Calculated properties

## Au2SiO3 in P212121
HSE06 hybrid DFT results
computed band gap E$_{g}$: 1.7 eV

## Zn16Be16Te31Se in Imm2
HSEsol results
computed band gap E$_{g}$: 2.4 eV

## CaO$_{3}$Ti in R$\bar{3}$
HSE06 hybrid DFT results
computed band gap E$_{g}$: 5.5 eV
observed: CaO3Ti (Pnma): band gap 3.5 eV (approximate value)

## Al$_{3}$N$_{5}$Sr$_{3}$ in P$\bar{1}$
r2SCAN meta-GGA results
computed band gap E$_{g}$: 2.7 eV

## FNa$_{5}$O$_{16}$Si$_{4}$Y$_{4}$ in I$\bar{4}$
HSE06 hybrid DFT results
computed band gap E$_{g}$: 6.7 eV

## Ge$_{8}$HNb$_{4}$Ti$_{8}$ in Pm, without spin polarization
r2SCAN meta-GGA results
computed band gap E$_{g}$: 0.0 eV

## Ba$_{3}$O$_{9}$Y$_{4}$ in R32
HSE06 hybrid DFT results
computed band gap E$_{g}$: 4.8 eV
observed: Ba3O9Y4 (R3): band gap 5.59 eV (powder, diffuse reflectance)

## Hg3(BO3)(PO4) in Pna21
DD-r²SCANH with spin-orbit coupling results
computed band gap E$_{g}$: 3.4 eV